DFT results

Free carriers (electrons) in CuLa<sub>3</sub>SiS<sub>7</sub> [P6<sub>3</sub>] was studied in r²SCAN + SOC, where its S at carrier concentration 1e+21 cm⁻³ and T = 300 K equals -17 μV K⁻¹.
CaNiP₄O₁₂ [C2/c] (calculated at 300 K) was studied in r²SCAN+U, where its four-phonon scattering as a percentage of all scattering of heat-carrying phonons equals 11 and its percent of lattice heat conduction due to interband phonon tunneling equals 18.
The 197Au Mössbauer spectrum of ZrAgAu [Imm2] was studied in r2SCAN meta-GGA, where its Au Mössbauer ΔE<sub>Q</sub> equals 0.56 mm/s, its electric field gradient V<sub>zz</sub> at Au equals 4.76 ×10²¹ V/m² and its asymmetry parameter η of the Au EFG tensor equals 0.80.
Within r²SCAN + SOC, holes in MgS [R3m] is found to have a peak thermoelectric power factor per relaxation time at 300 K for a thermopower magnitude of 100 μV/K or more of 8.9 ×10¹⁰ W/(m K² s).
Within r2SCAN meta-GGA, Cu<sub>2</sub>TlO<sub>2</sub> [Imma] (at 300 kelvin) is found to have a lattice thermal conductivity (κ<sub>l</sub>) along [100] of 4.5 W m-1 K-1, a lattice thermal conductivity along the b axis of 2.4 W m-1 K-1 and a lattice thermal conductivity κ<sub>l</sub> in the c direction of 2.5 W m-1 K-1.
Mn<sub>4</sub>Bi<sub>3</sub>LaO<sub>12</sub> [Pm] was studied in r²SCAN + SOC, where its magnetic anisotropy constant K equals 0.51 MJ/m³, its anisotropy energy E<sub>ani</sub> equals 0.19 meV per magnetic atom, its anisotropy field equals 1.7 T, its κ (magnetic hardness) equals 1.05 and its theoretical maximum energy product equals 116 kJ/m³.
AgMnBaP [P4/nmm] was studied in r²SCAN + SOC, where its manganese orbital moment m<sub>orb</sub> for S ∥ c equals 0.008 Bohr magnetons and its Mn orbital moment for magnetization along the a axis equals 0.012 Bohr magnetons.
Within r²SCAN + SOC, Ga<sub>7</sub>Fe<sub>5</sub>Y [Imm2] is found to have an yttrium orbital moment m<sub>orb</sub> for S ∥ c of -0.006 Bohr magnetons and an Y orbital moment for magnetization along the a axis of -0.014 Bohr magnetons.
Within r2SCAN meta-GGA, Mg<sub>2</sub>La<sub>3</sub>Ca<sub>2</sub> [Cmmm] is found to have a La 4f-band center vs. E<sub>F</sub> (occupied states) of -0.60 eV.
BaAuIn4 [Cmcm] was studied in r2SCAN meta-GGA, where its electric field gradient V<sub>zz</sub> at Au equals -1.86 ×10²¹ V/m² and its asymmetry parameter η of the Au EFG tensor equals 0.84.
alpha-GeTe [R3m] was studied in r2SCAN meta-GGA, where its isotropic shear modulus equals 23.9 GPa, its effective isotropic Young modulus Y equals 57.3 GPa, its Poisson's ratio (polycrystalline average) equals 0.198, its elastic constant C<sub>11</sub> equals 92.3 GPa, its elastic constant C<sub>12</sub> equals 19.5 GPa and its elastic constant C<sub>13</sub> equals 17.7 GPa. When it is measured, the shear modulus is 20 GPa (resonant ultrasound spectroscopy at room temperature), the Young's modulus is 58.5 GPa (rhombohedral, ceramic, 300 K, derived from ultrasonic sound velocities) and the Poisson's ratio is 0.27 (resonant ultrasound spectroscopy at room temperature).
V2Cr2C3 [C2/m] was studied in r2SCAN meta-GGA, where its asymptotic Curie temperature equals -301 K.
A neutral Zr vacancy in Hf3ZrO8 [I-42m] (Zr-rich) was studied in r2SCAN meta-GGA (remark: Another defect let the crystal relax to a form that is 22 meV per atom lower, so the crystal is unstable at 0 K, and these numbers are for the undistorted form), where its formation enthalpy equals 14.59 eV.
Ru<sub>5</sub>V<sub>4</sub>Mg [P4/mmm] was studied in r²SCAN + SOC, where its magnetic anisotropy constant K equals 0.072 MJ/m³ and its anisotropy energy E<sub>ani</sub> equals 0.015 meV per magnetic atom.
Within r2SCAN meta-GGA, MnMgCu<sub>2</sub>S<sub>4</sub> [I-42m] is found to have a Cu c-axis RMS displacement at 298 K of 0.136 angstrom, a root mean square atomic displacement (Cu, ⊥ c, 298 K) of 0.122 angstrom, a Mg c-axis RMS displacement at 298 K of 0.132 angstrom, a root mean square atomic displacement (Mg, ⊥ c, 298 K) of 0.125 angstrom, a Mn c-axis RMS displacement at 298 K of 0.106 angstrom and a root mean square atomic displacement (Mn, ⊥ c, 298 K) of 0.113 angstrom.
Within r²SCAN+rVV10, P-3m1 NiTe2(0001) on Fd-3m Si(111) (remark: this method failed a lab check: work of separation) is found to have a work of separation per unit area of 1.56 J m-2.
In<sub>3</sub>AsSe<sub>3</sub> [Cm] was studied in r²SCAN+rVV10, where its square root of the per-axis mean-square displacement (MSD) of In at 298 K equals 0.128 angstrom, its square root of the per-axis mean-square displacement (MSD) of As at 298 K equals 0.118 angstrom and its square root of the per-axis mean-square displacement (MSD) of Se at 298 K equals 0.140 angstrom.
Within r2SCAN meta-GGA, Pt<sub>2</sub>RhGe<sub>4</sub> [R-3m] is found to have an electric field gradient V<sub>zz</sub> at Pt of -12.6 ×10²¹ V/m² and an asymmetry parameter η of the Pt EFG tensor of 0.00.
The 193Ir Mössbauer spectrum of IrLa<sub>7</sub>I<sub>12</sub> [R-3] was studied in r²SCAN+rVV10, where its Ir Mössbauer ΔE<sub>Q</sub> equals 7.23 mm/s, its electric field gradient V<sub>zz</sub> at Ir equals 46.4 ×10²¹ V/m² and its asymmetry parameter η of the Ir EFG tensor equals 0.25.
amorphous Al<sub>0.6</sub>Sc<sub>0.4</sub>O<sub>1.29</sub>N<sub>0.14</sub> on top of 1L WS<sub>2</sub> was studied in r2SCAN meta-GGA (remark: a learned potential made the glass; this method failed its lab check), where its density of the dielectric equals 3.265 g/cm3 and its high-frequency dielectric constant of the insulator equals 3.489.
Within r²SCAN+rVV10 shifted to the HSE06 gap, InKSe [Cmcm] is found to have a calculated onset energy in excess of the band gap E<sub>g</sub> of 0.08 eV and a direct absorption coefficient at 589 nm of 20 per μm.
Within r²SCAN+rVV10, Ba6Pd2I3Br [C2/m] is found to have an electronic density of states N(E<sub>F</sub>) with SO coupling of 0.51 per eV per atom.
Within r²SCAN + SOC, BiMgBa<sub>2</sub>Sb [Cmc2<sub>1</sub>] (remark: The undoped crystal's own electrons and holes change the coefficient by 10 μV/K or more up to 10¹⁸ per cm³ at 900 K, and the second set's often at heavier doping and lower temperature too. Those values hang on the gap, and on giving electrons and holes the same relaxation time. r2SCAN usually makes a gap too narrow. HSE06 gives these bands a gap of 0.82 eV) is found to have an intrinsic carrier concentration at 300 K of 8.4e+12 per cm³.
Fe<sub>12</sub>P<sub>5</sub> [R32] was studied in r²SCAN + SOC, where its magnetic anisotropy constant K equals -0.77 MJ/m³ and its anisotropy energy E<sub>ani</sub> equals -0.083 meV per magnetic atom.
Within r²SCAN+rVV10 with HSE06 band edges, Bi2Se3 on WS2 is found to have a conduction-band edge of Bi<sub>2</sub>Se<sub>3</sub> above that of WS<sub>2</sub> of -1.657 eV.
Cl on O's site in wolframite-type InVO4 [P2/c] (site 4g at 0.25 0.12 0.61, in the growth that favours it most) was studied in r²SCAN with HSE06 band edges (remark: further charges may be stable), where its formation energy (E<sub>F</sub> = E<sub>g</sub>/2) equals 0.82 eV.
Within r²SCAN+rVV10, 1L-CdI<sub>2</sub>/1L-PbI<sub>2</sub> is found to have an interface dipole of -0.006 eV.
Within r²SCAN + SOC, GaPd<sub>6</sub>Fe [P4/mmm] is found to have an iron orbital moment m<sub>orb</sub> for S ∥ c of 0.054 Bohr magnetons and a Fe orbital moment for magnetization along the a axis of 0.056 Bohr magnetons.
AlCdAgTe<sub>3</sub> [Cm] was studied in r²SCAN+rVV10, where its square root of the per-axis mean-square displacement (MSD) of Ag at 0 K equals 0.054 angstrom, its square root of the per-axis mean-square displacement (MSD) of Cd at 0 K equals 0.049 angstrom, its square root of the per-axis mean-square displacement (MSD) of Al at 0 K equals 0.056 angstrom and its square root of the per-axis mean-square displacement (MSD) of Te at 0 K equals 0.043 angstrom.
Within r²SCAN + SOC, CuPt<sub>9</sub>Co<sub>2</sub> [P4/mmm] is found to have a magnetic anisotropy constant K of 0.19 MJ/m³ and an anisotropy energy E<sub>ani</sub> of 0.10 meV per magnetic atom.
Within r²SCAN + SOC, MoMgCsCl<sub>6</sub> [P312] is found to have a magnetic anisotropy constant K of -0.0073 MJ/m³ and an anisotropy energy E<sub>ani</sub> of -0.013 meV per magnetic atom.
Free carriers (electrons) in Ir<sub>4</sub>Si<sub>5</sub> [P2<sub>1</sub>/m] was studied in r²SCAN + SOC (remark: The undoped crystal's own electrons and holes change the coefficient by 10 μV/K or more up to 10²¹ per cm³ at 300 K, up to 10²¹ at 600 K and up to 10²¹ at 900 K, and the second set's often at heavier doping and lower temperature too. Those values hang on the overlap, and on giving electrons and holes the same relaxation time. HSE06 gives these bands no gap), where its S at carrier concentration 1e+18 cm⁻³ and T = 900 K equals -3 μV K⁻¹, its S at carrier concentration 1e+19 cm⁻³ and T = 900 K equals -3 μV K⁻¹ and its S at carrier concentration 1e+20 cm⁻³ and T = 900 K equals -3 μV K⁻¹.